First-principles data

With PET-OMat-S (machine-learned potential), we obtain for MgGeSi2P4 [I-4, #82] a formation energy of -0.16 eV per atom.

Calculations on a 2D sheet of ordered InTe0.5Se0.5 (in-plane ε_xx = ε_yy = +2.25%) with PW91 yield a calculated band gap of 0.97 eV.

With DFT-LDA, we obtain for Cr3MoO12 [Cmmm, #65] a formation energy of -1.75 eV per atom.

Calculations on rocksalt YBi with GGA-PBE yield a density of states within about 0.2 eV of the Fermi level of 0.149 states/eV per atom.

Calculations on Ni6BSi2 [P-62m, #189] ((0001) plane strained biaxially by -0.5%) with GGA-PBE yield a lattice constant a of 6.104 Å, a lattice constant c of 2.880 Å, a density of 7.492 g/cm³, a mean distance to the nearest neighbour of 2.235 Å, a shortest distance from Ni to its first shell of neighbours of 2.074 Å and a longest distance from Ni to its first shell of neighbours of 2.880 Å. Measurements on unstrained Ni6BSi2 (Fe2P type, P-62m) find a = 6.105, c = 2.895 Å.

Calculations on LiNa2CuTe2 [P-6m2] with r2SCAN+D3(BJ)-ATM yield an electron effective mass of 0.13 electron masses.

With r2SCAN meta-GGA, we obtain for ScCoTeSe [P3m1] (remark: doubtful: it includes the strain energy of another functional's geometry) a formation energy of -0.76 eV per atom.

With EAM (force field), we obtain for CoNi2Cu [P2/m, #10] ((010) plane strained biaxially by -3.6%) a volume of 10.7 Å³ per atom.

With DFT-LDA, we obtain for ordered In0.5Al0.5P0.5As0.5 [Pm, #6] a mean distance from the As site to its 4 nearest neighbours of 2.514 Å.

With r2SCAN meta-GGA, we obtain for In2AlSb3 [P-3m1, #164] a formation energy of -0.02 eV per atom.

Calculations on rhombohedral LaFeO3 (external pressure of 4 GPa) with SevenNet-0 (machine-learned potential) yield a volume of 12.2 Å³ per atom. As measured, LaFeO3 (Pnma) at ambient pressure has a volume of 12.14 Å³/atom (275 K, diffraction).

Calculations on CuAu-I Al0.5Ga0.5As ((110) plane strained biaxially by -1.5%) with GGA-PBE yield a lowest optical phonon at the zone centre (negative if imaginary) of 83.79 cm⁻¹.

Calculations on MnTiO3 [R3c, #161] ((0001) plane strained biaxially by +3%) with rigid-ion Morse (force field) yield a volume of 11.2 Å³ per atom. As measured, unstrained MnTiO3 (R-3) has a volume of 10.89 Å³/atom (diffraction).

With GFN1-xTB (tight binding), we obtain for SnGeSi12 [R3m, #160] a volume of 22.7 Å³ per atom.

Calculations on ZrTi2N2O [I4mm, #107] ((100) plane strained biaxially by +1.5%) with RPBE yield a volume of 11.1 Å³ per atom.

With SevenNet-l3i5 (machine-learned potential), we obtain for MnCoPd3Cu3 [Pmm2, #25] a bulk modulus of 139 GPa.

With MACE-MPA-0 (machine-learned potential), we obtain for cubic SrF2 [Fm-3m] (-1.2% biaxial strain in the (110) plane) a volume of 16.7 Å³ per atom. Experiment gives unstrained SrF2 (Fm-3m) a volume of 16.26 Å³/atom (diffraction).

With GGA-PBEsol, we obtain for HfZrTiN3 [Imm2, #44] a lattice constant a of 3.135 Å, a lattice constant b of 4.441 Å, a lattice constant c of 9.396 Å, a density of 9.130 g/cm³ and a mean distance to the nearest neighbour of 2.187 Å.

With PBE+D3(BJ), we obtain for 4H-CdI2 [P63mc] a lattice constant a of 4.245 Å, a lattice constant c of 13.62 Å, a density of 5.722 g/cm³ and a mean distance to the nearest neighbour of 3.001 Å. When CdI2 (P63mc) is measured, a = 4.24, c = 13.67 Å (Cd(OH)Cl type (C27)) and the density is 5.67 g/cm³.

Calculations on Ru3Ga [P63/mmc, #194] with PET-OMat-S (machine-learned potential) yield a formation energy of 0.09 eV per atom.

With rSCAN, we obtain for SiC [P3m1, #156] a density of states within about 0.2 eV of the Fermi level of 0.252 states/eV per atom.

Calculations on In2PCl [Pmn21] with MACE-MPA-0 (machine-learned potential) (remark: without LO-TO splitting) yield a highest zone-center phonon of 254 cm⁻¹.

Calculations on Cu2ZnHfS4 [I-4, #82] (uniaxial strain ε = +1% along [110]) with GGA-PBEsol (remark: doubtful) yield a hole mass (harmonic mean over directions) of 0.771 m_e.

Calculations on ordered InSe0.25S0.75 [Pm, #6] with PET-OMat-S (machine-learned potential) (remark: doubtful: it relaxed to a cell whose proportions differ from the given one's by over 8%) yield a volume of 27.2 Å³ per atom.

With DFT-LDA, we obtain for Sr2AlNbO6 [P4/mmm, #123] ((001) plane strained biaxially by -0.8%) a volume of 11.5 Å³ per atom.

With GGA-PBEsol, we obtain for Cu2InGaO4 [P-3m1] (-1.2% biaxial strain in the (0001) plane) a volume of 12.1 Å³ per atom.

Calculations on ordered Cd0.75Hg0.25S [P-43m, #215] with DFT-LDA yield a bulk modulus of 65 GPa.

Calculations on α-BeCl2 [Ibam, #72] ((100) plane strained biaxially by +2%) with DFT-LDA yield a calculated smallest direct gap of 6.087 eV.

With HSE06@PBE, we obtain for Cd2Zn2S3Se [P3m1] (-1.5% biaxial strain in the (0001) plane) a calculated band gap of 1.63 eV.

Calculations on Li3As [P63/mmc, #194] (cell parameters taken from Li3Sb) with GGA-PBEsol yield a calculated band gap of 0.81 eV.

With GGA-PBE, we obtain for SnSb [Pmna, #53] ((001) plane strained biaxially by -3%) (remark: doubtful) an energy relative to the unstrained cell of 11.86 meV/atom.

With GGA-PBEsol, we obtain for NbWNiSi6 [I4mm, #107] (cell parameters taken from NbWMoSi6) a density of states within about 0.2 eV of the Fermi level of 0.284 states/eV per atom.